Ta2O5 in Pbam by SevenNet-l3i5+D3(BJ) (machine-learned potential) => volume per atom 17.0 Å3/atom [measured: Ta2O5 (Pmmm): volume 12.73 Å³/atom (diffraction)]
GaAlCu<sub>2</sub>S<sub>4</sub> in I-4, tetragonal, -1% (001) biaxial strain by DFT-PBE => a 5.300 Å, length of lattice vector c 10.71 Å, density 3.884 g/cm^3, average nearest-neighbor distance 2.293 Å, smallest first-neighbour distance of gallium 2.316 Å, longest Ga–neighbour distance in the first coordination sphere 2.316 Å
BaMnPBi in I-4m2, on the lattice of BaMnPSb by DFT-PBE => DOS within ~0.2 eV of E<sub>F</sub> 0.517 states/eV per atom, largest on-site spin moment 3.692 μB
Ni<sub>2</sub>PdCoSi<sub>8</sub> in Cm, monoclinic by MACE-MPA-0 (machine-learned potential) => volume per atom 14.0 Å3/atom
LaB<sub>2</sub> in P6/mmm, hexagonal, +1.5% (11-20) biaxial strain by DFT-PBE (remark: without LO-TO splitting) => ω<sub>max</sub>(Γ) 589 cm-1
PbMgNi<sub>4</sub> in P-6m2, hexagonal, at p = 10 GPa by revPBE => DOS within ~0.2 eV of E<sub>F</sub> 0.712 states/eV per atom
TiTlCsH<sub>6</sub> in P3m1, trigonal by DFT-PBE => C<sub>33</sub> 11.91 GPa, C<sub>44</sub> 8.80 GPa, Poisson's ratio from the Hill-averaged bulk and shear moduli 0.232, v<sub>L</sub> (polycrystal) 2.275 km/s, transverse acoustic velocity v<sub>T</sub> in polycrystalline form 1.344 km/s, Θ<sub>D</sub> (elastic) 172.5 K
FeCdSb2S2 in Pm, #6 by DFT-PBEsol => DOS within ~0.2 eV of E<sub>F</sub> 0.619 states/eV per atom
SnCaO<sub>2</sub> in R3m, rhombohedral by PET-MAD-S 1.6 (machine-learned potential) => volume per atom 16.8 Å3/atom
Nb<sub>2</sub>NiS<sub>5</sub> in Cmcm, orthorhombic by GFN1-xTB (tight binding) (remark: doubtful: it relaxed to a cell whose proportions differ from the given one's by over 8%) => calculated E<sub>g</sub> 0.00 eV
Mn<sub>2</sub>SrAs<sub>2</sub> in P-3m1, trigonal by DFT-r2SCAN => largest on-site spin moment 4.073 μB [measured: ordered moment 3.6 μB (for Mn, give or take 0.2, at 5 K, by neutron diffraction, on a single crystal)]
Mg in Fm-3m by DFT-PBEsol => bulk elastic modulus 37 GPa [measured: Mg (P63/mmc): bulk modulus 35.4 GPa (isothermal)]
AuSbS<sub>2</sub> in P3m1, trigonal, at p = 2 GPa by DFT-PBEsol => volume per atom 24.3 Å3/atom
SnCu<sub>6</sub>Sb in Pmm2, orthorhombic, uniaxial strain ∥ [001]: +3% by DFT-PBE => DOS within ~0.2 eV of E<sub>F</sub> 0.233 states/eV per atom, σ (uniaxial, tension positive) 2.050 GPa
ScAl3N4 in Pm by DFT-PBE => volume per atom 11.6 Å3/atom
Ga<sub>2</sub>H<sub>3</sub>P<sub>3</sub>O<sub>9</sub> in P6<sub>3</sub>/m, hexagonal by DFT-PBE => volume per atom 12.4 Å3/atom [measured: volume 11.55 Å³/atom (diffraction)]
Mg4S2SeTe in P3m1 by DFT-PBE => ΔH<sub>f</sub> -1.20 eV atom⁻¹
InBiSTe<sub>2</sub> in R3m, rhombohedral by r2SCAN+D3(BJ) => DOS within ~0.2 eV of E<sub>F</sub> 0.174 states/eV per atom
1T-tin diselenide, +3% (0001) biaxial strain by rev-vdW-DF2 => E<sub>strain</sub> 12.15 meV atom⁻¹, mean in-plane normal stress in the tension-positive convention 2.273 GPa
AgPtMo<sub>2</sub> in Pmm2, orthorhombic by EAM (force field) => Hill shear modulus 31.94 GPa, Hill-averaged Young's modulus 88.99 GPa
Al<sub>2</sub>GaN<sub>3</sub> in Pm, monoclinic, uniaxial strain ∥ [010]: +0.5% by HSE06@PBE => calculated E<sub>g</sub> 4.32 eV [measured: Al2GaN3 (alloy, P63mc): band gap 4.87 eV (film, optical transmittance and reflectance)]
PZT 50/50 (Pb<sub>2</sub>ZrTiO<sub>6</sub>) in P4mm, tetragonal by DFT-r2SCAN => hole effective mass (harmonic mean over directions) 0.577 mₑ
SnTiBa<sub>2</sub>O<sub>6</sub> in P4mm, tetragonal, -0.5% (001) biaxial strain by rigid-ion Morse (force field) (remark: doubtful) => volume per atom 13.3 Å3/atom
NbFeSn<sub>2</sub>O<sub>6</sub> in P4/mmm, tetragonal by DFT-r2SCAN (remark: doubtful: it includes the strain energy of another functional's geometry) => ΔH<sub>f</sub> -1.75 eV atom⁻¹